Simulation summary

r2SCAN predicts that CdHg₃S₂Te₂ in R3m, no. 160 (+1% axial strain in the [1-100] direction) has an energy difference ΔE with respect to the unstrained lattice of 0.261 meV per atom and a σ (uniaxial, tension positive) of 0.346 GPa.

optPBE-vdW gives MnPd₂ in C2/m, no. 12 an atomic volume of 15 Å^3/atom.

r²SCAN+rVV10 gives TiSnPtS₆ in P3m1, no. 156 ((0001) in-plane biaxial strain of -0.8%) an atomic volume of 20 Å^3/atom.

Measurements on CdTiO3 (R-3) find a band gap of 3.98 eV (film, 125.07 nm, UV-Vis transmission). PBEsol gives ilmenite CdTiO₃ in R-3, no. 148 a calculated band gap E_g of 3.0 eV.

PBEsol predicts that a sheet of W2S3Te has a calculated E_g (direct) of 1.640 eV.

HSE06+D3 predicts that C₃₀H₂₀ in P-1, no. 2 (under an applied pressure of 2 GPa) (remark: doubtful) has a directional harmonic mean hole mass ⟨1/m_h*⟩⁻¹ of 5.808 m0.

MACE-MPA-0 (machine-learned potential) gives InCr₄NiSe₈ in F-43m, no. 216 a compression modulus of 65 GPa.

MS0 gives Sc4BiS3 in I4/mmm a DOS near E_F (about ±0.2 eV) of 0.474 states/eV per atom.

PBEsol predicts that C₅H₁₀N₂Te₂ in C2/c, no. 15 has a calculated E_g (direct) of 1.427 eV.

r2SCAN predicts that MgHg2Be2Te5 in R3m (at 1 GPa) has a m_e* of 0.12 m0.

r2SCAN gives Li₆WO₆ in R-3, no. 148 (remark: without LO-TO splitting) a highest phonon wavenumber at q = 0 (without LO–TO splitting) of 796 cm^-1.

r2SCAN predicts that HfCoNiSi₂ in Cccm, no. 66 has an atomic volume of 13 Å^3/atom.